crystal, space group, system, lab value, theory, remark, result
NbW2C2, R-3m, -, -, DFT (r2SCAN), -, B0 326 GPa
Hf2Pd3Au, P4mm, spin-paired calculation, -, DFT (r2SCAN), -, ΔHf -0.82 eV atom⁻¹
Na4Sc3InSi8O24, P2, -, -, DFT (r2SCAN), -, "lattice contribution to the thermal conductivity along a at 300 K (Boltzmann transport, r2SCAN functional) 5.76 W/(m·K); lattice thermal conductivity along the b axis at 300 K (BTE, r2SCAN) 3.24 W/(m·K); lattice thermal conductivity along [001] at 300 K obtained by solving the BTE with r2SCAN force constants 3.14 W/(m·K); MFP below which phonons contribute 50% of κ_lat at 300 K (r²SCAN, BTE) 20.9 nm; directionally averaged lattice thermal conductivity κl at 300 K for a monoisotopic composition (Peierls–Boltzmann equation, r2SCAN) 4.00 W/(m·K); r2SCAN BTE 4ph share of heat-carrying phonon scattering at T = 300 K 11.3 %"
trirutile ZnSb2O6, -, -, -, phonons at Γ and the response to a field (r2SCAN), -, DC dielectric constant specified in the AMSET settings 11.7; effective polar phonon energy 69 meV
alpha-PbO2-type GeO2, -, -, GeO2 (P42/mnm): volume 9.21 Å³/atom (diffraction), DFT (r2SCAN), -, V/N 9.1 Å³ per atom
MgSb2Te4, R-3m, -, -, r2SCAN+rVV10, -, theoretical Eg 0.61 eV
ordered Cd0.8Zn0.2Se, R3m, "temperature: 300, mass of: Se, mass: 32.1", -, "Boltzmann equation in r2SCAN, with Se's mass set to 32.1", -, "off-diagonal share of the phonon thermal conductivity at 300 K from r2SCAN Boltzmann transport with one atomic species assigned a different mass 2.00 %; Γ_4ph/Γ_total of heat-carrying phonons at 300 K (r2SCAN, BTE, mass of one element changed) 31.8 %; Λ50 at 300 K (phonon BTE, r2SCAN, mass of one element changed) 127.2 nm; κph,a (300 K, r2SCAN BTE, modified mass for one atomic species) 6.09 W/(m·K); b-direction κph at 300 K from the Peierls–Boltzmann equation at the r²SCAN level, with one element assigned a different atomic mass 6.09 W/(m·K); r²SCAN Boltzmann transport lattice thermal conductivity κ_lat along c at 300 K with an artificial mass for one element 5.35 W/(m·K)"
KVO2(SeO4)·H2O, P21/c, -, -, hybrid DFT (HSE06), -, V/N 12.8 Å³ per atom
TlBiSe2, R-3m, -, -, DFT (r2SCAN), -, mass density 7.86 g/cc; energy above the convex hull of competing phases -49 meV per atom; atomization energy per atom 2.86 eV atom⁻¹
Fe5Ni4, I4/mmm, -, -, DFT (r2SCAN), -, B0 189 GPa
In2Ti2O7, Fd-3m, -, -, hybrid DFT (HSE06), -, theoretical Eg 2.06 eV
RbZnBr3, Cmc2_1, -, -, hybrid DFT (HSE06), -, theoretical minimum direct band gap 4.81 eV; bandgap calculated with spin–orbit coupling (SOC) 4.68 eV
Dy2(CN2)3 (100), C2/m, -, -, r2SCAN+rVV10, 4f levels left out, valence band maximum below the vacuum level 5.69 eV
CuCd2GaTe4, I-42m, -, -, r2SCAN+rVV10, -, mass density 5.90 g/cc; energy above the convex hull of competing phases 24 meV per atom; atomization energy per atom 2.87 eV atom⁻¹
Ba2HfO4, I4/mmm, "gap: HSE06, wavelength: 589, thickness: 500", -, "r2SCAN with independent particles and HSE06's gap, where absorption reaches 1 per μm", "by direct transitions alone, 0.41 eV above the indirect gap", E(α = 1 μm⁻¹) 5.26 eV
Zr4CuAl, P-6m2, -, -, DFT (r2SCAN), -, modulus of elasticity in shear 41 GPa; elastic modulus 108 GPa